Calculated properties

When tetragonal Ba4PbTeSe4 in I4/m, #87 is calculated with GGA-PBEsol, the average volume per atom is 35.0 Å³ per atom.

We ran PET-MAD-S 1.6 (machine-learned potential) on tetragonal Li3InAl2Te6 in I-4, #82 and found that its VRH shear modulus G is 13.21 GPa, its isotropic Young's modulus in the Voigt–Reuss–Hill (VRH) scheme is 34.11 GPa, its elastic stiffness constant C11 is 37.57 GPa, its elastic stiffness constant C12 is 19.16 GPa, its elastic stiffness constant C13 is 23.03 GPa and its elastic stiffness constant C33 is 40.34 GPa.

We ran r2SCAN meta-GGA on monoclinic ordered SrTe0.8Se0.2 in C2/m, #12 and found that its reciprocal of the direction-averaged inverse hole effective mass is 0.405 mₑ, its VRH shear modulus G is 23.59 GPa, its isotropic Young's modulus in the Voigt–Reuss–Hill (VRH) scheme is 58.18 GPa, its highest Γ-point phonon frequency of the simulation cell is 144.0 cm-1, its ν (Hill average) is 0.233 and its longitudinal acoustic velocity (polycrystalline average) is 3.798 km s⁻¹.

We ran AM05 on tetragonal Ag4SnSb in P4/mmm, #123 and found that its heat of formation is 0.03 eV atom⁻¹.

When orthorhombic LiTiNO in Pmmn, #59 is calculated with GGA-PBEsol (remark: without LO-TO splitting), the highest phonon wavenumber at q = 0 (without LO–TO splitting) is 638 cm-1.

We ran GGA-PBEsol on rhombohedral BaCa2Zn3O3S3 in R3, #146 and found that its CBM effective mass is 0.24 mₑ.

We ran PET-OMat-S (machine-learned potential) on HfAuAl in F-43m and found that its longitudinal acoustic velocity (polycrystalline average) is 4.243 km s⁻¹, its shear sound speed (polycrystalline) is 2.145 km s⁻¹ and its θ_D from elastic constants is 261.0 K.

We ran RPA@r2SCAN on orthorhombic TiIr in Cmmm, #65 and found that its heat of formation is -0.89 eV atom⁻¹.

When LaYPd2 in Pm is calculated with rVV10+U, the average volume per atom is 24.6 Å³ per atom.

When tetragonal SrAlPt2Sn in I-4m2, #119 is calculated with GGA-PBEsol, the average volume per atom is 21.2 Å³ per atom.

When monoclinic ordered PtSi0.25Ge0.75 in Cm, #8 is calculated with GGA-PBEsol, the D(E) averaged from about 0.2 eV below to about 0.2 eV above E_F is 0.354 states/eV per atom, the VRH shear modulus G is 37.77 GPa, the isotropic Young's modulus in the Voigt–Reuss–Hill (VRH) scheme is 104.2 GPa, the ν (Hill average) is 0.380, the longitudinal acoustic velocity (polycrystalline average) is 3.922 km s⁻¹ and the shear sound speed (polycrystalline) is 1.726 km s⁻¹.

When monoclinic Cu4SnGeS6 in Cm, #8 (biaxially strained by +3% in the (100) plane) is calculated with r2SCAN meta-GGA, the E(ε) − E(0) is 15.69 meV per atom and the average in-plane stress (tensile positive) is 4.198 GPa.

When cubic antiperovskite Mg3NSb is calculated with PBEsol0, the calculated energy band gap is 2.10 eV. Experiment gives Mg3NSb (Pm-3m) a smallest direct gap of 1.3 eV (film, 295 K, optical absorption onset).

We ran MS-PBEl on orthorhombic CdAu5Ag2 in Immm, #71 (remark: doubtful: it includes the strain energy of another functional's geometry) and found that its E_mix (ref. Au3Ag and Cd3Ag, both Cmmm) is -62.60 meV per atom.

When monoclinic Rb6Cl2IBr3 in C2, #5 is calculated with GGA-PBEsol, the heat of formation is -1.86 eV atom⁻¹.

When trigonal In3AlAs2Sb2 in P3m1, #156 (+2% [0001] uniaxial strain, lateral dimensions fixed) is calculated with r2SCAN meta-GGA, the wavenumber of the lowest-lying optical phonon at the Brillouin zone centre (negative if imaginary) is 30.75 cm-1.

When monoclinic HfSnPtSe6 in Cm, #8 is calculated with HSE06+D3(BJ), the CBM effective mass is 0.65 mₑ.

We ran GGA-PBEsol on tetragonal Li5Cu in P4/mmm, #123 and found that its calculated energy band gap is 0.00 eV.

We ran GGA-PBEsol on Mn2FeAl3 in P4/mmm and found that its lattice parameter along the a axis is 2.833 Å, its lattice parameter c is 9.086 Å, its density ρ is 5.618 g cm⁻³, its average nearest-neighbor distance ⟨d_NN⟩ is 2.486 Å, its shortest bond length from Al to its first coordination sphere is 2.430 Å and its longest Al bond length in the first coordination shell is 3.168 Å.

We ran SCAN on monoclinic Ti3C2 in C2/m, #12 and found that its D(E) averaged from about 0.2 eV below to about 0.2 eV above E_F is 0.404 states/eV per atom.

We ran HSE06+D3(BJ) on trigonal ZrNb2ReS8 in P3m1, #156 and found that its average volume per atom is 18.6 Å³ per atom.

When rutile vanadium dioxide (at 2.5 GPa) is calculated with SevenNet-l3i5 (machine-learned potential), the average volume per atom is 10.2 Å³ per atom. Experiment gives VO2 (P42/mnm) at ambient pressure a volume of 9.77 Å³/atom (diffraction).

We ran r2SCAN meta-GGA on tetragonal Ta2Cr in P4/nmm, #129 and found that its density ρ is 14.41 g cm⁻³, its average nearest-neighbor distance ⟨d_NN⟩ is 2.704 Å, its lattice parameter along the a axis is 3.122 Å, its lattice parameter c is 9.784 Å and its average nearest-neighbor distance at the 14-coordinate Cr site is 2.843 Å.

When SnPb6Si in P3m1 is calculated with rSCAN, the D(E) averaged from about 0.2 eV below to about 0.2 eV above E_F is 0.307 states/eV per atom.

When Sr2MnTeO6 in Fm-3m is calculated with WC (remark: not the ground state), the maximum atom-resolved spin moment is 4.265 μ_B.

When rhombohedral Sn5SSe2Te2 in R3m, #160 is calculated with PET-OMat-S (machine-learned potential), the wavenumber of the lowest-lying optical phonon at the Brillouin zone centre (negative if imaginary) is 13.64 cm-1.

When trigonal Ca2SeH2 in P-3m1, #164 is calculated with WC, the CBM effective mass is 0.56 mₑ.

When tetragonal Ti2ZnSn in I4/mmm, #139 is calculated with r2SCAN meta-GGA, the room-temperature resistivity is 20.3 μΩ·cm.

We ran HSE06 hybrid DFT on cubic ordered Mg0.25Zn0.75S in P-43m, #215 (biaxially strained by -3% in the (001) plane) and found that its calculated minimum direct band gap is 3.605 eV. Measurements on Mg0.25Zn0.75S (alloy, P63mc) find a band gap of 3.95 eV (film, 300 K, optical transmission).

When rhombohedral In2Al3P2Sb3 in R3m, #160 is calculated with r2SCAN meta-GGA, the average volume per atom is 27.8 Å³ per atom.

When trigonal zinc oxide in P3m1, #156 is calculated with mTASK, the calculated minimum direct band gap is 2.023 eV. Experimentally, ZnO (wurtzite, P63mc) has a band gap of 3.37 eV.

When Tl2VF6 in Fm-3m (+1.6% uniaxial strain along [111], other dimensions held) is calculated with optB88-vdW (remark: doubtful: the average over energy may be far from the value at the Fermi level itself, and can even change the other way), the D(E) averaged from about 0.2 eV below to about 0.2 eV above E_F is 0.876 states/eV per atom.